Computed values

We ran r2SCAN+rVV10 on silicon disulfide [P21/c] and found that its volume is 22.9 A^3/atom. Measurements on SiS2 (I-42d) find a volume of 21.34 Å³/atom (diffraction).
When Mg4CoV3P16O48 [P1] is calculated with r2SCAN+U (remark: the magnetic order is undecided), the largest atom-resolved magnetic moment is 2.63 Bohr magnetons, the J_s is 0.08 T and the energy change from FM to the most stable non-FM ordering is -2 meV per magnetic atom.
When HgBeTe2 [I-42d] is calculated with HSE06, the calculated lowest direct bandgap is 1.83 eV and the calculated band gap in the presence of spin-orbit coupling is 1.54 eV.
We ran PBEsol on Ti2Ir2PtZn [C2/m] and found that its net magnetic moment μ is 0.00 Bohr magnetons per atom.
We ran r2SCAN on Ca2HgO2(O2) [C2/m] and found that its bulk modulus B is 71 GPa.
When Ba23Sr6CuO30 [P1] is calculated with PBE0, the volume is 20.3 A^3/atom.
When Ac2HfS5 (001) [Pnma] is calculated with r2SCAN, the surface energy per unit area is 0.54 J/m2.
When MoSn15Ge16Si32 [P-4] is calculated with r2SCAN, the net magnetic moment μ is 0.00 Bohr magnetons per atom.
When sodium germanate [Cc] is calculated with r2SCAN, the volume is 13.3 A^3/atom. In the lab, Na2GeO3 (Cmc21) shows a volume of 13.78 Å³/atom (diffraction).
We ran HSE06 on Ti3B8O6N8 [P3] and found that its calculated electronic band gap is 1.84 eV.
When copper manganite [P4122] is calculated with r2SCAN+U, the largest atom-resolved magnetic moment is 3.43 Bohr magnetons, the magnitude of the spin polarisation of the Fermi-level density of states is 100 % and the energy change from FM to the most stable non-FM ordering is 26 meV per magnetic atom.
When the (010) surface plane of FeO(NO3) [Pna21] is calculated with r2SCAN+U+rVV10, the VBM depth below vacuum is 7.74 eV.
We ran r2SCAN on CoNiSi4 [R-3m] and found that its ΔE_f is -0.42 eV per atom.
When CeCoO4 [I41/a] is calculated with r2SCAN+U, the shear modulus μ is 50 GPa and the E is 135 GPa.
We ran HSE06+D3 on CuBTe2 [I-42d] and found that its ΔE_f is 0.06 eV per atom.
When MoB2O6 [P-1] is calculated with r2SCAN, the crystallographic density D_x is 3.17 g/cm3 and the cohesion energy is 6.19 eV per atom.
We ran r2SCANh on Mg23SnW8O48 [P1] and found that its crystallographic density D_x is 5.88 g/cm3.
We ran r2SCAN on CaZnAsF [P4/nmm] and found that its ΔE_f is -2.07 eV per atom.
When SrMo3S4 [P-1] is calculated with r2SCAN+rVV10, the calculated electronic band gap is 1.30 eV.
We ran r2SCAN on Li18Cd11In2Sn9S39 [P1] and found that its bulk modulus B is 37 GPa.
When ordered RbKHg0.75Cd0.25Te [P4mm] is calculated with r2SCAN+rVV10, the volume is 36.5 A^3/atom.
We ran RPBE on the (0001) surface of Ta2InC [P63/mmc] (slab: large) and found that its RPBE adsorption energy of CO is -2.06 eV.
When Mg11Hg4SnTe16 [I-42m] is calculated with HSEsol, the calculated electronic band gap is 0.84 eV.
When LiPd2Si [Fm-3m] is calculated with r2SCAN, the crystallographic density D_x is 8.00 g/cm3, the energy relative to competing phases is -28 meV atom⁻¹, the cohesion energy is 4.29 eV per atom and the total DOS at the Fermi energy is 0.38 per eV per atom.